Simulation summary

[DFT-PBEsol] Rb2NiH4 in I4/mmm, (100) surface, 14.6 Å film: CBM depth below vacuum = 2.12 eV
[DFT-PBEsol] Cs2PdS2 in Cmc21, (110) surface, 10.6 Å film: CBM depth below vacuum = 1.67 eV
[MS1] Ga2 S1 Se1 Te1(010) slab in Cm, 3.9 Å slab: CBM depth below vacuum = 3.35 eV
[DFT (LDA)] In3GaSe4 in Cm, sheet, 2 layers (remark: doubtful): CBM depth below vacuum = 4.79 eV
[DFT-PBEsol] Cl6 Cr1 Na1 Tl2(11-20) slab in P-3m1, 13.8 Å slab: CBM depth below vacuum = 4.42 eV
[PBE0@PBE] Ca2 S6 Sn1 Zr1(010) slab in P21/c, 10.5 Å slab: CBM depth below vacuum = 4.52 eV
[HISS] Cd2 S5 Zn3(100) slab in C2, 8.8 Å slab: CBM depth below vacuum = 3.91 eV
[DFT (LDA)] Ba1 Br3 Rb1(100) slab in Pmmn, 7.3 Å slab: CBM depth below vacuum = 2.01 eV
[DFT-HSE06] YAlO3, (010) film, about 11 Å thick (on the ordered crystal's own axes): CBM depth below vacuum = 1.91 eV
[PBEsol+D3(BJ)] Ga1 In1 S3 in Cmc21, ultrathin sheet, layer count 1: CBM depth below vacuum = 4.47 eV
[DFT-PBEsol] In2GaAs2Sb in I-4m2, (100) surface, 6.4 Å film: CBM depth below vacuum = 4.50 eV
[DFT-HSE06] Ag2 Se1 Si1 Te2(010) slab in Cmc21, 11.1 Å slab: CBM depth below vacuum = 3.94 eV
[DFT-PBEsol] Br2 Pt1 Se2, neutral bromine vacancy in a sheet, supercell of 20 atoms (remark: doubtful): CBM depth below vacuum = 5.80 eV
[HSE12] Cu2 Mg1 S1 Se3 Si1(010) slab in Cm, 4.0 Å slab: CBM depth below vacuum = 2.79 eV
[HISS+SOC] Al1 B1 Cu2 Se4(100) slab in I-4, 13.4 Å slab: CBM depth below vacuum = 4.88 eV
[DFT-r2SCAN] Be1 Br3 Tl1(001) slab in C2/m, 5.4 Å slab: CBM depth below vacuum = 2.67 eV
[DFT-HSE06] Cu2 Se4 Sn1 Tl2(110) slab in Fmm2, 16.0 Å slab (remark: doubtful: the cells may differ in a second way, such as a distortion that only some of them made, so their differences needn't come from the stated change): CBM depth below vacuum = 4.36 eV
[DFT-r2SCAN] TlCdSb, (010) film, about 10 Å thick, with In for the outermost Tl: CBM depth below vacuum = 3.91 eV
[r²SCAN+SOC] F6 Pd1 Tl2(10-10) slab in P-3m1, 10.2 Å slab: CBM depth below vacuum = 5.01 eV
[HISS] As4 B2 Ga1 In1(010) slab in P1, 9.2 Å slab: CBM depth below vacuum = 4.21 eV
[DFT-PBEsol] Cu1 In1 S2(110) slab in Pnma, 9.2 Å slab: CBM depth below vacuum = 4.84 eV [measured: Cu1 In1 S2 (chalcopyrite, I-42d): electron affinity = 4.04 eV]
[r²SCAN+D4] trigonal Na3InCl6(0001) slab, 6.2 Å slab: CBM depth below vacuum = 2.43 eV
[r²SCAN+rVV10] Ga2PSb in P3m1, (11-20) surface, 8.1 Å film: CBM depth below vacuum = 3.86 eV
[HISS+SOC] La1 Se2(001) slab in P21/c, 4.2 Å slab: CBM depth below vacuum = 3.36 eV
[DFT-HSE06] Fe1 La2 O6 Pd1(11-20) slab in R-3, 8.5 Å slab (remark: not the ground state): CBM depth below vacuum = 5.06 eV
[DFT-PBEsol] MoTe2 in P-6m2, sheet, 4 layers: CBM depth below vacuum = 3.91 eV [measured: MoTe2 (P63/mmc): electron affinity = 4.14 eV (film, 5.6 nm, UPS valence edge combined with the Tauc gap)]
[DFT-PBEsol] B1 Cs1 H4(001) slab in F-43m, 14.4 Å slab: CBM depth below vacuum = 1.06 eV
[DFT-r2SCAN] AgInS2 in Pmn21, (100) surface, 8.2 Å film: CBM depth below vacuum = 4.49 eV
[optB86b-vdW] Hf2 S3 Se3 Zr1 in P31m, ultrathin sheet, 2-layer-thick film: CBM depth below vacuum = 5.24 eV
[HSE06+D3] Br2 Nb1 S2 in C2/m, ultrathin sheet, 3-layer-thick film: CBM depth below vacuum = 3.68 eV
[optB86b-vdW+U+SOC] Br1 Cl3 O8 U4, ultrathin sheet (remark: doubtful): CBM depth below vacuum = 5.66 eV
[DFT-HSE06] Li4 O5 Se1(001) slab in C2/c, 3.9 Å slab: CBM depth below vacuum = 1.75 eV